AM05 run on SrMg5 (P6/mmm) finished: electronic density of states near the Fermi level (within about 0.2 eV) = 0.500 states/eV per atom
PBEsol+D3(BJ) run on rock-salt magnesium selenide (Fm-3m) finished: computed energy gap = 1.78 eV [experiment: MgSe (zinc blende, F-43m): band gap = 4.05 eV (300 K)]
optB88-vdW run on Mo2PtPd3 (Pmm2) finished: atomic volume = 15.2 Å3/atom
PET-MAD-S 1.6 (machine-learned potential) run on NaBeAs (P63/mmc) finished: atomic volume = 18.7 Å3/atom [experiment: volume = 18.85 Å³/atom (diffraction)]
optB88-vdW run on CdHgZn4Se2Te4 (P2) finished: electronic density of states near the Fermi level (within about 0.4 eV) = 0.088 states/eV per atom
DD-RSH-CAM run on Cs2ZrBr5Cl (Cm) finished: computed energy gap = 5.50 eV
LDA run on V6PdSi (Pm-3) finished: minimum optical phonon frequency ω_min at the Γ point (imaginary modes negative) = 139.6 cm^-1
r2SCAN run on Mg2PbSiSb4 (I-4), -0.8% biaxial strain in the (001) plane finished: elastic strain energy = 0.686 meV per atom, average in-plane normal stress (+ tensile, − compressive) = -0.417 GPa
HSE06 run on SrGa4O7 (C2/c), +1.5% uniaxial strain along [010], other dimensions held finished: computed energy gap = 4.28 eV
r2SCAN run on Sc2In2S (R-3m), -1.5% uniaxial strain along [11-20], other dimensions held finished: electronic density of states near the Fermi level (within about 0.2 eV) = 0.604 states/eV per atom, elastic strain energy = 1.700 meV per atom, uniaxial stress (tension positive) = -1.627 GPa
r2SCAN run on Mn3AuN (Pm-3m) (remark: not the ground state) finished: magnetic moment per atom = 2.20 Bohr magnetons per atom
HSE06 run on RhGa2In (I-4m2) finished: electronic density of states near the Fermi level (within about 0.2 eV) = 0.494 states/eV per atom, mean carrier speed at the Fermi energy = 5.908 10⁵ m/s
SevenNet-0 (machine-learned potential) run on FePtCoNi5 (P4/mmm) finished: elastic stiffness coefficient c44 = 87.65 GPa, polycrystalline Poisson's ratio ν (Hill average) = 0.389, v_L (polycrystal) = 5.112 km/s, speed of sound (shear waves, polycrystal) = 2.180 km/s, Debye temperature Θ_D from the average sound velocity = 323.6 K
PBEsol run on LiSr2NS (P4/mmm) finished: bulk modulus K = 57 GPa
r2SCAN run on Li2PbGeCl6 (R3) finished: minimum optical phonon frequency ω_min at the Γ point (imaginary modes negative) = 53.42 cm^-1
r2SCAN run on Hg3Mg2Zn2Se7 (P1) finished: m_e* = 0.10 m_0
r2SCAN run on YCuAg (Cmcm) finished: atomic volume = 19.6 Å3/atom
HSE06 run on tetradymite (Bi2Te2S) (R-3m), +2.4% shear strain between [11-20] and [0001] finished: computed minimum direct band gap = 0.736 eV [experiment: unstrained Bi2Te2S (R-3m): band gap = 0.22 eV (polycrystal, from the Seebeck coefficient against temperature)]
PBEsol run on CsCuCdS2 (Cmme) (remark: doubtful) finished: directional harmonic mean hole mass ⟨1/m_h*⟩⁻¹ = 1.260 m_0
PBEsol run on LaZrNO2 (I212121) (remark: doubtful: two programs disagree under PBEsol) finished: formation enthalpy = -2.85 eV/atom
PET-OMat-S (machine-learned potential) run on CaIn3 (Pm-3m) finished: polycrystalline shear modulus in the Voigt-Reuss-Hill approximation = 20.24 GPa, E_Hill = 51.44 GPa, elastic stiffness coefficient c11 = 68.78 GPa, elastic stiffness coefficient c12 = 21.71 GPa, elastic stiffness coefficient c44 = 18.30 GPa, polycrystalline Poisson's ratio ν (Hill average) = 0.271
r2SCAN run on Zn2Cd2Se3Te (Pm) finished: atomic volume = 27.2 Å3/atom
HSE06 run on CaRu2Ga3 (P6/mmm) finished: atomic volume = 17.5 Å3/atom
r2SCAN run on CaAuF5 (P-1) (remark: without LO-TO splitting) finished: highest optical phonon frequency at Γ = 604 cm^-1